{"formula": "HfZr3O8", "sg": "P-4m2", "case": "+0.8% biaxial strain in the (001) plane", "xc": "rev-vdW-DF2", "average volume per atom [A^3/atom]": 11}
{"formula": "B1 carborundum", "xc": "PET-MAD-S 1.6 (machine-learned potential)", "remark": "doubtful: it includes the strain energy of another functional's geometry", "enthalpy of formation [eV atom⁻¹]": 0.5, "experimental value": "SiC (cubic, beta, F-43m): formation enthalpy = -65.3 kJ/mol (298.15 K)"}
{"formula": "LiNbO3-type magnesium metastannate", "case": "under uniaxial strain of -3% in the [0001] direction", "xc": "rigid-ion Morse (force field)", "strain energy per atom [meV per atom]": 7.146, "uniaxial stress (+ tensile, − compressive) [GPa]": -6.678}
{"formula": "BiFeO3", "sg": "R3c", "case": "-1% biaxial strain in the (0001) plane", "xc": "revTPSS", "remark": "not the ground state", "calculated Eg [eV]": 0.0}
{"formula": "In4AsN3", "sg": "Cm", "xc": "HSE03", "calculated Eg [eV]": 0.0}
{"formula": "WC-type niobium(III) nitride", "xc": "PET-MAD-S 1.6 (machine-learned potential)", "C44 [GPa]": 197.8, "Poisson's ratio (Hill)": 0.198, "longitudinal sound velocity vl (polycrystalline) [km s⁻¹]": 8.006, "S-wave velocity of the polycrystalline material [km s⁻¹]": 4.915, "elastic Debye temperature θD [K]": 727.0, "experimental value": "NbN (hexagonal epsilon-NbN, P63/mmc): Poisson's ratio = 0.272 (ceramic, 300 K, ultrasonic interferometry), longitudinal speed of sound = 8.77 km/s (ceramic, 300 K, ultrasonic interferometry), transverse speed of sound = 4.91 km/s (ceramic, 300 K, ultrasonic interferometry); NbN (phase not stated): Debye temperature = 309 K"}
{"formula": "BeZnS2", "sg": "R3m", "case": "+3% biaxial (0001) strain at constant perpendicular cell length", "xc": "DFT (PBEsol)", "mh* (harmonic average over directions) [m₀]": 0.483, "strain energy per atom [meV per atom]": 17.81, "avg. in-plane stress (+ = tension) [GPa]": 5.363}
{"formula": "SnSiO4", "sg": "P-3m1", "xc": "HSE06 hybrid DFT", "calculated Eg (direct) [eV]": 3.647}
{"formula": "1T-stannic selenide", "sg": "P-3m1", "xc": "PBE+D3(BJ)", "average volume per atom [A^3/atom]": 25, "experimental value": "volume = 25.64 Å³/atom (diffraction)"}
{"formula": "NaLiTa2O6", "sg": "Cmmm", "xc": "HSE06@PBE", "calculated Eg [eV]": 4.2}
{"formula": "PbCdSe2", "sg": "P3m1", "xc": "PET-OMat-S (machine-learned potential)", "C11 [GPa]": 43.14, "C12 [GPa]": 24.85, "C13 [GPa]": 27.11, "C33 [GPa]": 49.65, "C44 [GPa]": -3.82}
{"formula": "CuZn6O7", "sg": "R3m", "xc": "DFT-LDA", "calculated Eg [eV]": 0.0}
{"formula": "MgHF", "sg": "F-43m", "xc": "DFT-LDA", "enthalpy of formation [eV atom⁻¹]": -1.9}
{"formula": "HfWN2", "sg": "P-3m1", "xc": "DFT (PBE)", "density [g/cm3]": 14.70, "mean nearest-neighbour distance [Å]": 2.228, "cell length a [Å]": 2.940, "lattice parameter c [Å]": 5.892, "average of the 6 shortest interatomic distances from the W site [Å]": 2.209}
{"formula": "ZrSi5N8", "sg": "Pm", "xc": "GFN1-xTB (tight binding)", "remark": "without LO-TO splitting", "highest phonon wavenumber at q = 0 (without LO–TO splitting) [cm⁻¹]": 948}
{"formula": "2H-niobium(IV) sulfide", "case": "6 GPa", "xc": "rev-vdW-DF2", "density of states N(E) averaged over approximately EF ± 0.2 eV [states/eV per atom]": 0.855}
{"formula": "arsenolite (As2O3)", "sg": "Fd-3m", "xc": "r²SCAN+D3(BJ)", "conduction-band effective mass [m₀]": 1.31}
{"formula": "tetragonal barium metatitanate", "case": "+3% equibiaxial strain in (110)", "xc": "rigid-ion Morse (force field)", "remark": "doubtful", "average volume per atom [A^3/atom]": 13, "experimental value": "unstrained BaTiO3 (P4mm): volume = 12.86 Å³/atom (diffraction)"}
{"formula": "BaSrZr2O6", "sg": "Amm2", "xc": "DFT (PBE)", "cell length a [Å]": 8.406, "unit cell dimension b [Å]": 5.946, "lattice parameter c [Å]": 5.957, "density [g/cm3]": 5.615, "mean nearest-neighbour distance [Å]": 2.238}
{"formula": "Tl4AgInH8", "sg": "Cmmm", "case": "constrained to the Cs4AgInH8 lattice", "xc": "DFT (PBE)", "mean nearest-neighbour distance [Å]": 2.089, "average of the 8 shortest interatomic distances from the Tl site [Å]": 3.277}
{"formula": "MgSnO2", "sg": "Imma", "case": "under uniaxial strain of -3.6% in the [010] direction", "xc": "HSE06@PBE", "calculated Eg [eV]": 2.1}
{"formula": "TaNb2CN2", "sg": "P3m1", "case": "+1.5% biaxial (0001) strain at constant perpendicular cell length", "xc": "DFT (PBEsol)", "mean nearest-neighbour distance [Å]": 2.232, "shortest Nb–neighbor distance in the first coordination shell [Å]": 2.223, "distance from Nb to its farthest first-shell neighbor [Å]": 2.273}
{"formula": "Te2MoO9", "sg": "Cmmm", "xc": "SCAN", "conduction-band effective mass [m₀]": 0.35}
{"formula": "MnFe2PdB2", "sg": "Cmm2", "case": "constrained to the MnFe2CoB2 lattice", "xc": "DFT (PBEsol)", "mean nearest-neighbour distance [Å]": 2.095, "average of the 15 shortest interatomic distances from the Pd site [Å]": 2.491}